First-principles data

Ir3Zn7 (space group C2/m) by DFT (PBEsol) => E_form -0.20 eV/atom
ZrTaNi4Si4 (space group Cmmm) by DFT-LDA => E_form -0.74 eV/atom
WMo9 (space group P4/mmm) by WC (remark: doubtful: it includes the strain energy of another functional's geometry) => E_form 0.00 eV/atom
YS2 (space group P21/c) by r2SCAN meta-GGA => E_form -2.01 eV/atom
MnP-type PtSi by DFT (PBEsol) => E_form -0.73 eV/atom [experiment: formation enthalpy -0.62 eV/atom (298.15 K)]
CuAgAl2S2Te2 (space group P1) by PET-OMat-S (machine-learned potential) => E_form -0.53 eV/atom
MnCo5Ni4 (space group Pmmm) by DFT (PBEsol) (remark: doubtful) => E_form 0.02 eV/atom
Au2Pd3Sn2 (space group C2/m) by HSE06 hybrid DFT (remark: doubtful: it includes the strain energy of another functional's geometry) => E_form -0.44 eV/atom
KAg3Te2 (space group C2/m) by DFT (PBEsol) => E_form -0.35 eV/atom
LuNbO4 (space group P2/c) by MACE-MPA-0 (machine-learned potential) => E_form -3.30 eV/atom
BaAg2Bi2 (space group P21/m) by DFT (PBEsol) => E_form -0.43 eV/atom
Sr3STeSe (space group P2/m) by r2SCAN meta-GGA => E_form -2.25 eV/atom
MnCoFePt5Pd2Ni2 (space group Pm) by DFT (PBEsol) => E_form -0.05 eV/atom
ZrGa2 (space group Cmmm) by AM05 (remark: doubtful: it includes the strain energy of another functional's geometry) => E_form -0.64 eV/atom
GeP2 (space group Pa-3) by WC (remark: doubtful: it includes the strain energy of another functional's geometry) => E_form 0.02 eV/atom
Mg4La4ZnCd3In4 (space group P-43m) by HSE06 hybrid DFT => E_form -0.41 eV/atom